NbMoN2 (P-6m2) | PET-OMat-S (machine-learned potential) | C44 174.7 GPa
TaNb2N3 (P-6m2), molybdenum replacing tantalum, 1 out of 4 | DFT-PBEsol | electronic DOS in a window of about ±0.4 eV centered on the Fermi energy 0.107 states/eV per atom
Pb3S2Se (Immm), (001) surface, 6.3 Å film | DFT-PBEsol | mean nearest-neighbour distance 2.918 Å | vertical distance between the film's topmost and bottommost nuclei 4.136 Å | shortest nearest-neighbor distance 2.883 Å
Ca2SbBr (P-6m2), (11-20) surface plane, 10.6 Å thick | PBE+D3(BJ) | VBM depth below vacuum 4.44 eV
HfSTe (P3m1), 2D form, number of layers: 2 | DFT (LDA) | electronic DOS in a window of about ±0.2 eV centered on the Fermi energy 0.217 states/eV per atom
ordered Sn1.5Ge1.5N4 (Imm2), gallium replacing germanium (4-fold site), 1 out of 6 | DFT-PBEsol | a-axis lattice constant 6.123 Å | b 6.163 Å | lattice parameter c 8.662 Å | average distance from the dopant site to its 4 nearest neighbors 2.017 Å | ΔV/V (per-atom volumes) 0.544 %
arsenic (As) (Cmce), 2D form, number of layers: 5 | r²SCAN+D3(BJ) | cleavage energy Ecl 0.49 J m⁻²
IrPd2NiGe2 (P-4m2), (001) surface, 6.4 Å film | DFT-PBEsol | mean nearest-neighbour distance 2.542 Å | vertical distance between the film's topmost and bottommost nuclei 4.235 Å | shortest nearest-neighbor distance 2.498 Å
RbC8 (P6/mmm) | DFT-PBE (remark: without LO-TO splitting) | highest optical phonon frequency at Γ 1339 cm⁻¹ [experimental value: RbC8 (Fddd): highest zone-centre phonon = 1490 cm⁻¹ (4 K, Raman)]
ordered Mg0.5Zn0.5Al2O4 (F-43m) | MACE-MPA-0 (machine-learned potential) | transverse sound velocity vt of the polycrystalline aggregate 4.991 km/s | Debye temperature from elastic wave velocities 775.5 K
ordered ZnS0.2Se0.4Te0.4 (R3m), (11-20) surface plane, 8.1 Å thick | DFT-PBEsol | surface energy per unit area 0.30 J m⁻²
Bi3Se4 (R-3m), 2D form, 1-layer-thick film | PBE+D3(BJ) | cleavage energy Ecl 0.39 J m⁻²